Computed values

TiCu [P-6m2], at 7.5 GPa | EAM (force field) (remark: doubtful: it relaxed to a cell whose proportions differ from the given one's by over 8%) | volume per atom: 14.1 A^3/atom [measured: TiCu (P4/mmm) at ambient pressure: volume = 14.08 Å³/atom (diffraction)]
ordered ZrS₁.₅Se₀.₅, 2D slab | GGA-PBEsol | average nearest-neighbor distance ⟨dNN⟩: 2.562 angstrom | thickness between the outermost atoms: 3.066 angstrom | cell length a: 3.657 angstrom | lattice parameter b: 6.323 angstrom | mean distance d_avg of the 6 nearest atoms from the Zr site: 2.579 angstrom
MgCdZn₂S₄ [P3m1], -0.5% biaxial strain in the (0001) plane | GGA-PBEsol | lowest zone-center optical phonon frequency (negative if imaginary): 37.95 1/cm | relative permittivity εr (electronic contribution, averaged over directions): 5.536 | directionally averaged long-wavelength refractive index: 2.353
Sb2Te3, sheet | GGA-PBE | theoretical minimum direct band gap: 0.866 eV
CaCuV₄O₁₂ [P-1], +1.5% biaxial strain in the (001) plane, other dimensions held | LDA | theoretical band-gap energy: 0.00 eV
CsH₂AsO₄ [P2₁/m], -0.5% uniaxial strain along [100] | GGA-PBE (remark: doubtful) | harmonic average of the effective mass of holes over crystal directions: 5.835 mₑ
Sc3In2N5 [C2/m], -0.5% uniaxial strain along [001] | GGA-PBE | theoretical band-gap energy: 1.19 eV
ordered Sn₀.₂₅Si₀.₇₅ [R3m], on the lattice of GeSi3 | GFN1-xTB (tight binding) | lowest zone-center optical phonon frequency (negative if imaginary): 26.64 1/cm
ordered Ta₀.₅Nb₀.₅Al₃ [C2/m], at 4 GPa | LDA | average DOS within approximately ±0.2 eV of the Fermi level: 0.130 states/eV per atom
VMo₂IrO₈ [Imm2], at 10 GPa | GGA-PBEsol | volume per atom: 10.1 A^3/atom
tetragonal PdS | GGA-PBE | volume per atom: 17.6 A^3/atom [measured: volume = 17.08 Å³/atom (diffraction)]
β-quartz GeO₂ | r2SCANh | theoretical band-gap energy: 4.95 eV [measured: GeO2 (rutile, P42/mnm): band gap = 4.6 eV]
NaBeSb [P6₃/mmc], -1.6% biaxial strain in the (0001) plane | SevenNet-0+D3(BJ) (machine-learned potential) | volume per atom: 21.7 A^3/atom [measured: unstrained NaBeSb (P63/mmc): volume = 23.10 Å³/atom (diffraction)]
zinc-blende NbN [F-43m] | PW91 | average DOS within approximately ±0.2 eV of the Fermi level: 0.722 states/eV per atom | mean magnitude of the group velocity on the Fermi surface: 3.624 10⁵ m/s | energy relative to the rock-salt phase: 208.4 meV atom⁻¹
Cu₂InGaO₄ [C2/m], -2% uniaxial strain along [001] | GGA-PBEsol | volume per atom: 12.2 A^3/atom
SrBaDySbO6 [F-43m] | r2SCAN+D3(BJ) | average DOS within approximately ±0.2 eV of the Fermi level: 0.670 states/eV per atom | spin polarization ratio near the Fermi energy: -100 % | max. atomic spin moment ms: 4.826 μB
Hf3ZrSe4Te4, sheet | LDA | work function Φ: 5.03 eV
ordered Hf₀.₂₅Zr₀.₇₅O₂ [C222] | GGA-PBEsol | K0: 187 GPa
MgCd₄Zn₃O₈ [Pm] | r²SCAN | minimum first-shell distance around Zn: 1.960 angstrom | maximum distance from Zn to its first-shell neighbors: 2.003 angstrom
MgTi₂O₄ [Fd-3m], at 2.5 GPa | r²SCAN | volume per atom: 10.7 A^3/atom
Au₂SnS₃ [Imm2] | GGA-PBE | ΔHf: -0.03 eV/atom
BiTeI, 2D slab, -1% biaxial strain in its plane | MACE-MPA-0 (machine-learned potential) | lowest zone-center optical phonon frequency (negative if imaginary): 65.15 1/cm
InAl₂As₃ [P3m1] | GW (G0W0@PBE) | theoretical band-gap energy: 1.39 eV
rock-salt PbSe [Fm-3m], +2% biaxial strain in the (001) plane, other dimensions held | GW (G0W0@LDA) | theoretical band-gap energy: 0.60 eV [measured: unstrained PbSe (rocksalt, Fm-3m): band gap = 0.26 eV (direct)]
ordered In₁.₅Al₀.₅O₃ [R3] | GGA-PBE | electron effective mass: 0.19 mₑ
cubic perovskite LaAlO₃, +3% uniaxial strain along [110], other dimensions held | GGA-PBE | average nearest-neighbor distance ⟨dNN⟩: 2.079 angstrom | minimum first-shell distance around Al: 1.910 angstrom | maximum distance from Al to its first-shell neighbors: 1.939 angstrom
MgZn₂O₃ [P3m1], +1.5% biaxial strain in the (0001) plane | rigid-ion Morse (force field) | strain-induced change in total energy: 2.407 meV atom⁻¹ | mean biaxial stress (tension positive): 2.057 GPa
TaRu₃ [Pm-3m] | PET-OMAD-S (machine-learned potential) | polycrystalline P-wave velocity: 5.690 km/s | S-wave velocity of the polycrystalline material: 2.969 km/s | Debye temperature (elastic): 407.6 K
AlNbO4 [P21/c] | GGA-PBEsol | ΔHf: -2.68 eV/atom
TiOS [P-4m2] | GW (G0W0@PBEsol) | theoretical band-gap energy: 2.06 eV
ZrTiSi2 [Pmm2], at 15 GPa | GGA-PBE | relative volume change: -10.02 %
Cd₆SSe₃Te₂ [C2/m] | optB86b-vdW | average DOS within approximately ±0.4 eV of the Fermi level: 0.292 states/eV per atom